First-principles data

TASK run on BeSrAsH (No. 156), neutral As vacancy (VAs), periodic cell with 36 atoms finished: calculated widest gap in the density of states around EF = 0.877 eV, calculated energy separation between the highest filled and lowest empty states = 0.000 eV
r2SCAN meta-GGA run on ordered Sn0.5Ge0.5Se (No. 156) finished: calculated widest gap in the density of states around EF = 0.281 eV, calculated energy separation between the highest filled and lowest empty states = 0.281 eV
DFT (PBEsol) run on ZnK2Br4 (No. 11) finished: calculated widest gap in the density of states around EF = 3.616 eV, calculated energy separation between the highest filled and lowest empty states = 3.616 eV
HSEsol run on SnGe2Si4 (No. 44) finished: calculated widest gap in the density of states around EF = 0.529 eV, calculated energy separation between the highest filled and lowest empty states = 0.529 eV
r²SCAN+D3(BJ) run on AgNCO (Cmcm) finished: calculated widest gap in the density of states around EF = 2.319 eV, calculated energy separation between the highest filled and lowest empty states = 2.319 eV [experimental value: optical gap = 4.0 eV (optical)]
DFT (PBEsol) run on Zn5MgSSe5 (No. 6), neutral Zn vacancy (VZn) (site 1 of 5), periodic cell with 24 atoms finished: calculated widest gap in the density of states around EF = 1.505 eV, calculated energy separation between the highest filled and lowest empty states = 0.000 eV
HSE06 hybrid DFT run on Mg2AgAlTe4 (I-42m) finished: calculated widest gap in the density of states around EF = 2.667 eV, calculated energy separation between the highest filled and lowest empty states = 2.667 eV
HSE03 run on ordered Sn0.25Si0.25Ge0.5 (No. 1), neutral Sn antisite on the Si site (SnSi) (site 4 of 4), periodic cell with 32 atoms finished: calculated widest gap in the density of states around EF = 0.500 eV, calculated energy separation between the highest filled and lowest empty states = 0.500 eV
mBEEF run on Na2ScTlCl6 (R3), neutral Cl interstitial, 40-atom cell finished: calculated widest gap in the density of states around EF = 2.826 eV, calculated energy separation between the highest filled and lowest empty states = 0.409 eV
r2SCAN meta-GGA run on ordered Ga0.25Al0.75Sb (No. 121), Ge substituting for Al (GeAl) (site 1 of 3), 1/12 substitution finished: calculated widest gap in the density of states around EF = 0.548 eV, calculated energy separation between the highest filled and lowest empty states = 0.000 eV
PBE0 run on Zr3SiO8 (I-42m) finished: calculated widest gap in the density of states around EF = 6.464 eV, calculated energy separation between the highest filled and lowest empty states = 6.464 eV
r2SCAN meta-GGA run on Ga6Se5S (P3m1), Hg substituting for Ga (site 4 of 6), 1 in 24 finished: calculated widest gap in the density of states around EF = 1.266 eV, calculated energy separation between the highest filled and lowest empty states = 0.000 eV